DFT results

1. Li13Sn5 in P-3m1, at 6 GPa: r2SCAN a-axis length 4.455 angstrom, unit-cell parameter c 16.29 angstrom, mass density 4.055 g/cc, average nearest-neighbor distance 2.665 angstrom, shortest Li–neighbor distance in the first coordination shell 2.629 angstrom, largest Li–ligand distance in the first coordination shell 3.254 angstrom [expt.: Li13Sn5 (P-3m1) at ambient pressure: density = 3.46 g/cm³; Li13Sn5 (trigonal, P-3m1) at ambient pressure: a = 4.7, c = 17.12 Å]
2. Hf2ZrTiN4 in P2/m, +2% biaxial strain in the (001) plane: optB88-vdW D(E) averaged from about 0.2 eV below to about 0.2 eV above E_F 0.367 states/eV per atom
3. zinc-blende GaN in F-43m: r2SCAN+D3(BJ) (remark: doubtful: it includes the strain energy of another functional's geometry) energy difference ΔE with respect to the wurtzite phase 8.61 meV/atom
4. HfZrN2 in Pmmn: PBE a-axis length 3.171 angstrom, unit-cell edge length b 5.468 angstrom, unit-cell parameter c 5.496 angstrom, mass density 10.38 g/cc, average nearest-neighbor distance 2.271 angstrom
5. rock-salt VN in Fm-3m: WC D(E) averaged from about 0.2 eV below to about 0.2 eV above E_F 0.820 states/eV per atom, mean carrier speed at the Fermi energy 4.414 10⁵ m/s
6. MgH2O2, freestanding sheet: PBEsol a-axis length 3.149 angstrom, thickness between the outermost atoms 3.994 angstrom
7. PdNiSi2 in P21/m: PBEsol V/N 13.3 A^3/atom
8. Ga3InN4 in Cm: HSE06@PBE calculated band gap 1.93 eV [expt.: Ga3InN4 (alloy, P63mc): band gap = 2.55 eV (film, 105 nm, 295 K, optical transmission)]
9. ScGaBi2O6 in R3, +1.6% uniaxial strain along [11-20]: CHGNet 0.3.0 (machine-learned potential) V/N 13.3 A^3/atom
10. Sr2MgReO6 in Fm-3m: PBE a-axis length 7.973 angstrom, mass density 6.314 g/cc, average nearest-neighbor distance 2.123 angstrom, shortest Sr–neighbor distance in the first coordination shell 2.819 angstrom, largest Sr–ligand distance in the first coordination shell 2.819 angstrom
11. CdSn3S2Se2 in R-3m, biaxially strained by +1% in the (0001) plane: LDA a-axis length 4.087 angstrom, unit-cell parameter c 38.84 angstrom, mass density 6.122 g/cc, average nearest-neighbor distance 2.840 angstrom, shortest Sn–neighbor distance in the first coordination shell 2.856 angstrom, largest Sn–ligand distance in the first coordination shell 2.933 angstrom
12. YSc2InN4 in P4mm: HSE06 calculated band gap 1.42 eV
13. Zr6TiGeO16 in C2, -1.2% biaxial strain in the (001) plane: r2SCAN a-axis length 11.49 angstrom, unit-cell edge length b 4.972 angstrom, unit-cell parameter c 10.13 angstrom, mass density 5.825 g/cc, average nearest-neighbor distance 1.957 angstrom, shortest O–neighbor distance in the first coordination shell 1.777 angstrom
14. Zn2InGa3O8 in R-3m: r2SCAN V/N 11.0 A^3/atom
15. YSc2In2N5 in R3m, uniaxial strain ε = +0.75% along [11-20]: PBEsol V/N 12.4 A^3/atom
16. Li7Sn2 in Cmmm: rev-vdW-DF2 V/N 18.2 A^3/atom [expt.: volume = 17.84 Å³/atom (diffraction)]
17. InAlBi2 in P-4m2, biaxially strained by +2.4% in the (001) plane, cell otherwise fixed: PET-MAD-S 1.6 (machine-learned potential) strain energy 10.95 meV/atom, avg. in-plane stress (+ = tension) 1.949 GPa
18. MgSnO2 in P4mm: HSE06@PBE calculated band gap 2.25 eV
19. Ti4Ge3C in P-43m: revTPSS D(E) averaged from about 0.2 eV below to about 0.2 eV above E_F 0.793 states/eV per atom
20. SnGe2Te3 in P-3m1: PBE a-axis length 4.329 angstrom, unit-cell parameter c 10.64 angstrom, mass density 6.219 g/cc, average nearest-neighbor distance 3.040 angstrom
21. Co3NiSi8 in Cmmm, -1.5% biaxial strain in the (001) plane: PBEsol D(E) averaged from about 0.4 eV below to about 0.4 eV above E_F 0.265 states/eV per atom, strain energy 5.930 meV/atom, avg. in-plane stress (+ = tension) -5.084 GPa
22. HfZr2N3 in P-3m1, biaxially strained by +2% in the (0001) plane: SevenNet-0 (machine-learned potential) V/N 12.3 A^3/atom
23. InAlAs2 in F-43m: PBEsol mass density 4.762 g/cc, average nearest-neighbor distance 2.510 angstrom, a-axis length 11.76 angstrom, average distance from the As site to its 4 nearest neighbors 2.548 angstrom
24. Sb2SeTe2, sheet: r2SCAN (remark: doubtful) IP 5.70 eV
25. cinnabar-type HgTe: HSE06 calculated minimum vertical band gap 0.993 eV [expt.: HgTe (F-43m): band gap = 0.0 eV (300 K)]
26. hexagonal HfB2, uniaxial strain ε = +1.6% along [0001]: MACE-MPA-0 (machine-learned potential) (remark: without LO-TO splitting) ω_max(Γ) 730 cm^-1
27. Ti3VSi2Ge2 in Pmmm, biaxially strained by -1.6% in the (001) plane: PBE (remark: doubtful: the average over energy may be far from the value at the Fermi level itself, and can even change the other way) D(E) averaged from about 0.2 eV below to about 0.2 eV above E_F 0.674 states/eV per atom
28. Si in I-43m, +3.6% uniaxial deformation along [001], cell otherwise fixed: SevenNet-l3i5 (machine-learned potential) strain energy 11.01 meV/atom, longitudinal stress in uniaxial tension (+) or compression (−) 4.243 GPa
29. AuMgPt4 in P-6: SevenNet-0 (machine-learned potential) c44 28.44 GPa, Voigt-Reuss-Hill Poisson ratio ν_VRH 0.412, longitudinal sound velocity v_l (polycrystalline) 3.638 km s⁻¹, S-wave velocity of the polycrystalline material 1.410 km s⁻¹, Θ_D (elastic) 188.4 K
30. WSe3 in P4/ncc: PBE+D3(BJ) calculated minimum vertical band gap 0.398 eV
31. Ca8Sb4OH2 in I4/mmm: MACE-MPA-0 (machine-learned potential) VRH shear modulus G 30.78 GPa, aggregate Young's modulus Y (VRH) 74.94 GPa, c11 87.42 GPa, c12 28.32 GPa, c13 17.71 GPa, c33 95.44 GPa
32. ZrSiO4 in F-43m: LDA V/N 22.9 A^3/atom [expt.: ZrSiO4 (I41/amd): volume = 10.90 Å³/atom (diffraction)]